formula	symmetry	system	experiment	method	remark	calculated band gap E$_g$ [eV]
GaV4S8	F-43m	-	band gap = 0.26 eV (cubic lacunar spinel, single crystal, 300 K, infrared reflectivity)	PBE0	-	1.72
europium bismuth tungsten oxide EuBiW$_2$O$_9$	Pnma	-	-	HSEsol	-	2.84
lakargiite (calcium zirconate)	-	-	-	HSEsol	-	5.67
Ba$_5$(BO$_3$)$_3$F	Pnma	-	optical gap = 5.3 eV (orthorhombic, Sr5(BO3)3F type, single crystal, 300 K, optical absorption)	BLYP	-	3.88
γ-Ag2WO4	Fd-3m	-	band gap = 3.21 eV (powder, diffuse reflectance)	optB86b-vdW	-	1.59
cobalt diphosphide	P2$_1$/c	on the r2SCAN structure	band gap = 0.34 eV (powder, temperature dependence of resistivity)	HLE17	-	0.32
hexagonal copper(II) sulfide	-	-	-	PBE0	-	0.00
chalcopyrite silver indium telluride	-	on the r2SCAN+rVV10 structure	band gap = 1.04 eV	GLLB-SC	-	0.67
sodium metaborate	R-3c	-	-	DFT (LDA)	-	4.29
rocksalt strontium oxide	Fm-3m	on the r2SCAN structure	band gap = 6.0 eV	G0W0 from r2SCAN	-	5.61
scandium chromium oxide Sc$_3$CrO$_6$	R-3	-	-	vdW-DF2	-	2.03
lithium barium gallium selenide LiBa$_4$Ga$_5$Se$_{12}$	P-42$_1$c	-	-	optB88-vdW	-	1.68
zincblende gallium phosphide	F-43m	-	band gap = 2.26 eV (cubic, 300 K)	B3LYP	-	2.58
copper zinc germanium selenide	I-4	-	band gap = 1.38 eV (powder, diffuse reflectance)	r2SCANh	-	1.02
cubic boron antimonide	-	on the r2SCAN structure	-	B3LYP	-	1.88
vacancy-ordered double perovskite Rb2SnBr6	Fm-3m	-	-	r2SCAN0	-	3.44
chalcopyrite zinc silicon phosphide	I-42d	-	band gap = 2.07 eV (experimental pseudodirect gap quoted from Landolt-Börnstein)	r2SCANh	-	2.04
double perovskite barium nickel tungstate	-	-	band gap = 3.2 eV (powder, UV-visible diffuse reflectance)	r2SCAN0	-	5.72
Tl$_6$SI$_4$	P4/mnc	-	band gap = 2.04 eV (direct)	revPBE	it relaxed far from the starting structure	2.17
InSb2Se4Br	C2/m	on the r2SCAN+rVV10 structure	band gap = 1.35 eV (UV-vis diffuse reflectance)	r2SCANh	-	1.70
tetragonal CsPb$_2$Br$_5$	I4/mcm	-	optical gap = 3.8 eV (powder, diffuse reflectance onset)	DFT (LDA)	-	2.86
vacancy-ordered double perovskite Cs2TeBr6	Fm-3m	on the r2SCAN+rVV10 structure	optical gap = 1.9 eV (powder, absorption edge)	G0W0 from HSE06	-	3.51
chalcopyrite CuGaS2	I-42d	on the r2SCAN structure	band gap = 2.47 eV (295 K, E0(A) transition)	PBEsol with ACBN0's U's	-	1.71
zincblende cadmium telluride	F-43m	on the r2SCAN+rVV10 structure	band gap = 1.44 eV (cubic, direct)	TASK	-	1.99
chalcopyrite LiInTe2	I-42d	-	band gap = 1.5 eV (tetragonal, direct)	revPBE	-	1.39
thallium selenoiodide	P4/mnc	-	band gap = 1.86 eV	vdW-DF3-opt2	-	1.35
cesium cadmium gold sulfide CsCdAuS$_2$	Cmme	on the r2SCAN+rVV10 structure	CsCdAuS2 (orthorhombic): band gap = 3.06 eV	hybrid DFT (HSE06)	-	3.08
AgSbO3	Fd-3m	-	band gap = 2.3 eV (powder, spectroscopic ellipsometry)	hybrid DFT (HSE06)	-	2.14
H-form phosphorus pentoxide	-	-	P4O10 (amorphous): optical gap = 8.6 eV (UV absorption edge)	PBE+D3	-	5.56
corundum-type Mg4Ta2O9	P-3c1	-	-	r2SCANh	-	5.77
La$_3$CuGeSe$_7$	P6$_3$	on the r2SCAN+rVV10 structure	band gap = 2.0 eV (hexagonal, approximate value)	r2SCAN0	-	3.02
1T-PtS2	P-3m1	on the r2SCAN+rVV10 structure	band gap = 0.95 eV (layer-type structure)	CAM-B3LYP	-	3.68